DFT results

With DFT-PBEsol, we obtain for Zr2PbSrO6 in I-42m (+3% strain along the [100] axis, no transverse cell relaxation) a CBM effective mass of 0.47 mₑ.
With DFT-PBEsol, we obtain for In in Pm-3m (remark: doubtful) a ⟨v_F⟩ of 13.47 10⁵ m/s.
With DFT-PBEsol, we obtain for hexagonal NiSe in P63/mmc (pressure: 5 GPa) a volume per atom of 14.3 Å^3/atom. When NiSe (P63/mmc) at ambient pressure is measured, the volume is 15.51 Å³/atom (diffraction).
With DFT (LDA), we obtain for ZrHfO4 in P-4m2 a computed band gap of 4.22 eV.